Computed values

Within r2SCAN+D4, YCl3 [P63/mmc] is found to have a calculated band gap of 3.86 eV.
Mn1 Re1 Se16 W6 [Amm2] was studied in HSE06, where its calculated band gap equals 0.00 eV.
Within HSE06, triclinic CaSi₂O₅ is found to have a calculated band gap of 6.94 eV.
Within HSE06, La2CrO6 [C2/c] is found to have a calculated band gap of 3.29 eV. When it is measured, the band gap is 2.39 eV (powder, diffuse reflectance absorption edge).